cytosine monohydrate (C4H7N3O2): calculated and measured properties

Volume
- calculated, r²SCAN+D3(BJ): 8.765 Å³/atom
- calculated, HSE06+D3: 8.959 Å³/atom
- calculated, SevenNet-0+D3(BJ) (machine-learned potential): 8.927 Å³/atom
- calculated, rVV10: 8.796 Å³/atom
- calculated, r²SCAN+rVV10: 8.62 Å³/atom
- experiment: 8.75 Å³/atom (100 K, diffraction)
- experiment: 8.76 Å³/atom (90 K, diffraction)
- experiment: 8.77 Å³/atom (97 K, diffraction)